Sr2NiO2Br2 (space group I4/mmm), spins ferromagnetic
functional: rev-vdW-DF2
computed band gap: 0.0 eV

monoclinic niobium cobalt tin antimonide Nb$_8$Co$_4$SnSb$_3$ (space group Cm, no. 8), -3.6% (100) biaxial strain, out-of-plane dimension fixed
functional: LDA
average DOS within approximately ±0.4 eV of the Fermi level: 0.877 states/eV per atom

triclinic CuAlSTe (space group P1, no. 1)
functional: r²SCAN
electron band mass: 0.27 m_e

monoclinic tin tantalum oxide SnTaO$_3$ (space group C2, no. 5), +0.8% isotropic strain within the (100) plane
functional: r²SCAN
longest center-to-vertex distance in the Ta coordination polyhedron: 2.023 Å
strain perpendicular to the (100) plane: -0.697 %

monoclinic CuZnS$_2$O$_8$ (space group C2/m, no. 12), +2.25% isotropic strain within the (001) plane
functional: HSE
computed band gap: 3.1 eV

monoclinic NiPtOCl$_2$ (space group C2/c, no. 15)
functional: GGA-PBEsol
remark: without LO-TO splitting
highest phonon wavenumber at q = 0 (without LO–TO splitting): 684 1/cm

Ce2Pt4ZnAl3 (space group P-4m2)
functional: GGA-PBEsol
magnetization M: 0.1 μB per atom

tetragonal barium iron oxide Ba$_2$Fe$_2$O$_5$ (space group P4/mmm, no. 123), 90° spiral magnetic order
functional: GGA-PBEsol
computed band gap: 0.0 eV

hexagonal scandium niobium nitride ScNbN$_2$ (space group P-6m2, no. 187)
functional: GGA-PBEsol
volume: 11 Å3/atom

K2NiF4-type Ca$_2$GeO$_4$, +1.5% isotropic strain within the (100) plane
functional: HSE
volume: 12 Å3/atom
experiment: unstrained Ca2GeO4 (Pnma): volume = 14.46 Å³/atom (295 K, diffraction)

cubic lithium magnesium platinum arsenide LiMgPtAs (space group F-43m, no. 216)
functional: MACE-MPA-0 (machine-learned potential)
K$_0$: 91 GPa

orthorhombic CaYIr$_2$Ga intermetallic (space group Imm2, no. 44)
functional: LDA
computed band gap: 0.0 eV

Zn2GeSiN4 (space group I-4)
functional: PET-OMAD-S (machine-learned potential)
K$_0$: 189 GPa

tetragonal V$_2$Ru$_3$ intermetallic (space group I4/mmm, no. 139)
functional: GGA-PBEsol
volume: 13 Å3/atom

HfNbO4 (space group Pc)
functional: r²SCAN
formation enthalpy: -3.2 eV/atom

rhombohedral Mg$_4$Pd$_3$Zn intermetallic (space group R-3m, no. 166)
functional: optPBE-vdW
volume: 17 Å3/atom

orthorhombic ordered Mg$_{0.2}$Cd$_{0.4}$Zn$_{0.4}$O (space group F222, no. 22)
functional: GGA-PBEsol
lowest photon energy hν with α ≥ 10 μm⁻¹: 2.109 eV
reflectivity R(λ = 589 nm): 14.46 %
real part of the complex refractive index at 589 nm: 2.094
extinction coefficient k at 589 nm: 0.468
real part of the complex refractive index at 193 nm: 2.009
extinction coefficient k at 193 nm: 0.593

rhombohedral tin sulfide SnS$_2$ (space group R-3m, no. 166)
functional: HSE06+D3(BJ)
computed direct gap E$_g$,dir: 2.535 eV
experiment: SnS2 (P-3m1): smallest direct gap = 2.88 eV (optical measurement)

orthorhombic potassium lithium arsenide K$_2$LiAs (space group Cmcm, no. 63)
functional: GGA-PBEsol
transverse acoustic velocity v$_T$ in polycrystalline form: 2.091 km/s
Debye temperature from elastic constants: 223.5 K

monoclinic ordered Ba$_{0.5}$Sr$_{0.5}$Bi$_2$O$_6$ (space group C2/m, no. 12), +1.6% (001) biaxial strain, out-of-plane dimension fixed
functional: r²SCAN
remark: doubtful
hole effective mass m$_h$* harmonically averaged over directions: 4.329 m_e

rhombohedral Ba$_2$NiAl intermetallic (space group R3m, no. 160)
functional: SOGGA
average DOS within approximately ±0.2 eV of the Fermi level: 1.063 states/eV per atom
avg. Fermi velocity v$_F$: 3.000 10⁵ m/s

orthorhombic Ba$_2$SrCaP$_2$O (space group Cmcm, no. 63)
functional: AM05
electron band mass: 0.20 m_e

paramontroseite VO$_2$, uniaxial [001] strain of +2%
functional: GGA-PBEsol
magnetization M: 0.3 μB per atom

monoclinic sodium copper fluoride Na$_2$CuF$_4$ (space group P2$_1$/c, no. 14), -1.2% isotropic strain within the (010) plane
functional: vdW-DF
volume: 13 Å3/atom
experiment: unstrained Na2CuF4 (P21/c): volume = 12.26 Å³/atom (diffraction)